First-principles data

S1 Se1 Zn2 in P3m1, no. 156 was studied in PET-MAD-S 1.6 (machine-learned potential) (remark: without LO-TO splitting), where its highest-frequency Γ mode without LO–TO splitting equals 294 cm-1. Within GGA-PBEsol, C3 Ga3 Sc1 in P-6m2, no. 187 (remark: without LO-TO splitting) is found to have a highest-frequency Γ mode without LO–TO splitting of 603 cm-1. Within MACE-MPA-0 (machine-learned potential), In2 Pt1 in Fm-3m, no. 225 (with the lattice vectors of PtSn2) (remark: without LO-TO splitting) is found to have a highest-frequency Γ mode without LO–TO splitting of 119 cm-1. In the lab, GeO2 (P42/mnm) shows a highest zone-centre phonon of 873 cm⁻¹ (rutile-type, 300 K, micro-Raman spectroscopy). rutile GeO2 in P42/mnm was studied in GGA-PBE (remark: without LO-TO splitting), where its highest-frequency Γ mode without LO–TO splitting equals 786 cm-1. Experimentally, SiO2 (P41212) at ambient pressure has a highest zone-centre phonon of 1196 cm⁻¹ (powder, infrared spectroscopy). Within r²SCAN+rVV10, α-cristobalite silica in P4_12_12, no. 92 (under 6 GPa pressure) (remark: without LO-TO splitting) is found to have a highest-frequency Γ mode without LO–TO splitting of 1155 cm-1. As2 Co1 Mn1 Sb2 in Pm, no. 6 was studied in MACE-MPA-0 (machine-learned potential) (remark: without LO-TO splitting), where its highest-frequency Γ mode without LO–TO splitting equals 254 cm-1. Within PET-OMat-S (machine-learned potential), Mo1 S4 Ti1 in P-4m2, no. 115 (remark: without LO-TO splitting) is found to have a highest-frequency Γ mode without LO–TO splitting of 383 cm-1. Within SevenNet-l3i5 (machine-learned potential), Au1 Ga1 S1 Se1 in R3m, no. 160 (remark: without LO-TO splitting) is found to have a highest-frequency Γ mode without LO–TO splitting of 203 cm-1. Li5 Na1 P2 in P3m1, no. 156 ((0001) in-plane biaxial strain of -2%) was studied in GGA-PBEsol (remark: without LO-TO splitting), where its highest-frequency Γ mode without LO–TO splitting equals 489 cm-1. Within GGA-PBE, As1 I1 Mg2 in R3m, no. 160 (remark: without LO-TO splitting) is found to have a highest-frequency Γ mode without LO–TO splitting of 338 cm-1. Within PET-OMAD-S (machine-learned potential), NbN in Fm-3m (at 12 GPa) (remark: without LO-TO splitting) is found to have a highest-frequency Γ mode without LO–TO splitting of 463 cm-1. NaSbS2 (sodium antimony disulfide) in R-3m, no. 166 was studied in GGA-PBEsol (remark: without LO-TO splitting), where its highest-frequency Γ mode without LO–TO splitting equals 254 cm-1. Mo1 W1 in Cmmm, no. 65 (+1.6% uniaxial deformation along [001], cell otherwise fixed) was studied in GGA-PBE (remark: without LO-TO splitting), where its highest-frequency Γ mode without LO–TO splitting equals 228 cm-1. H4 Sc1 Zr1 in R-3m, no. 166 was studied in PET-MAD-S 1.6 (machine-learned potential) (remark: without LO-TO splitting), where its highest-frequency Γ mode without LO–TO splitting equals 1336 cm-1. K2 O6 Sb1 Ta1 in Fm-3m, no. 225 was studied in GGA-PBE (remark: without LO-TO splitting), where its highest-frequency Γ mode without LO–TO splitting equals 839 cm-1. Within LDA, TiSi (titanium monosilicide) in Cmmm, no. 65 ((001) in-plane biaxial strain of +1.5%) (remark: without LO-TO splitting) is found to have a highest-frequency Γ mode without LO–TO splitting of 369 cm-1.